DFT results

| crystal | symmetry | case | method | remark | result | experiment |
|---|---|---|---|---|---|---|
| Cs3BiAs2F18 | P-3 | - | r²SCAN | - | atomic volume 17.4 Å3/atom | - |
| BiSbS3 | P21/m | 2D slab, thickness 1 layer | r²SCAN | - | m_e* 0.18 m_0 | - |
| silicon | - | substitutional Sb dopant (Sb_Si), 1 out of 54 | PBE | doubtful: it includes the strain energy of another functional's geometry | energy of substitution 1.02 eV | - |
| ordered SnGe0.5Si3.5C | Cm | - | PET-OMat-S (machine-learned potential) | - | isotropic shear modulus μ (Hill approximation) 45.76 GPa; VRH Young's modulus 116.4 GPa; largest normal-mode wavenumber at the simulation cell's Brillouin-zone center 650.5 cm⁻¹; Poisson's ratio from the Hill-averaged bulk and shear moduli 0.272; polycrystalline P-wave velocity 6.112 km/s; S-wave velocity of the polycrystalline material 3.420 km/s | - |
| (110)-oriented indium(III) antimonide surface | - | slab thickness = 18.2 Å | r²SCAN | - | surface formation energy 0.44 J/m² | - |
| AlGa5Se3S3 | - | 2D slab | PET-OMAD-S (machine-learned potential) | - | largest normal-mode wavenumber at the simulation cell's Brillouin-zone center 408.4 cm⁻¹; alloy formation energy referenced to the corresponding Ga2SeS and Al2SeS sheets -4.526 meV atom⁻¹ | - |
| (001)-oriented C49-titanium disilicide surface | - | slab thickness = 7.1 Å | r²SCAN | - | E_vac − E_F 4.51 eV | TiSi2 (Fddd): work function 4.53 eV (photoemission in ultrahigh vacuum) |
| In2AlN3 | P3m1 | N-site C (C_N) (site 1 of 6), 1 out of 18 | LDA | doubtful: the moment doesn't fit the electron count, so bands are partly filled on this k-mesh | total spin magnetic moment of the cell 0.797 Bohr magnetons; maximum spin magnetic moment on a single atom 0.298 Bohr magnetons | - |
| Cu2GaScO4 | P-3m1 | neutral vacancy on the O sublattice (V_O) (next to 1 Cu), 32-atom supercell, elemental reference states | MACE-MPA-0 (machine-learned potential) | - | E_f 5.71 eV | - |
| (11-20)-oriented WC-type tungsten mononitride surface | - | slab thickness = 8.5 Å | PBEsol | - | surface formation energy 2.06 J/m² | - |
| ordered HgS0.5Se0.5 | Pmc21 | - | PBEsol | - | atomic volume 27.2 Å3/atom | - |
| CoPt2Ni | Cmmm | - | PBEsol | - | net spin moment 0.82 μB/atom | - |
| Ga5AlP3As3 | Pm | - | PBEsol | - | P–neighbour distance averaged over the 4 closest atoms 2.376 angstrom | - |
| (100)-oriented manganese selenite surface | Pnma | slab thickness = 12.0 Å | LDA | not the ground state; doubtful: it includes the strain energy of another functional's geometry | surface formation energy 0.71 J/m² | - |
| (11-20)-oriented ordered ZnS0.5Se0.5 surface | P3m1 | slab thickness = 7.9 Å | PBEsol+D3(BJ) | doubtful: it includes the strain energy of another functional's geometry | surface formation energy 0.72 J/m² | - |
| (110)-oriented Pb2OFCl surface | Cmme | slab thickness = 10.6 Å | PBE | - | mean nearest-neighbour distance 2.406 angstrom; film thickness (nucleus to nucleus) 8.650 angstrom; minimum distance between any two atoms 2.155 angstrom | - |
| molybdenum | - | - | LDA | - | atomic volume 15.0 Å3/atom | volume 15.57 Å³/atom (diffraction) |
| MnBi2Se2Te2 | R-3m | 2D slab, 2-layer slab | LDA | - | CBM depth below vacuum 4.18 eV | - |
| (110)-oriented TiTaSi4 surface | C2/m | slab thickness = 6.9 Å | PBE | - | surface formation energy 1.76 J/m² | - |
| (010)-oriented Hf4ZnSn surface | C2/m | slab thickness = 3.6 Å | LDA | - | N(E) within ~0.2 eV of E_F 1.192 states/eV per atom | - |
| (11-20)-oriented AlBN2 surface | P3m1 | slab thickness = 5.7 Å | HSE06 | - | theoretical minimum direct band gap 3.501 eV | - |
| (100)-oriented Ir2NiSi6 surface | I4/mmm | slab thickness = 7.9 Å | vdW-DF-cx | - | E_vac − E_F 4.82 eV | - |
| InCr2FeO4Cl4 | - | sheet | r²SCAN | not the ground state | maximum spin magnetic moment on a single atom 3.899 Bohr magnetons | - |
| (11-20)-oriented aluminum monoxycarbide surface | P-6m2 | slab thickness = 6.9 Å | HSEsol | - | VBM depth below vacuum 5.90 eV | - |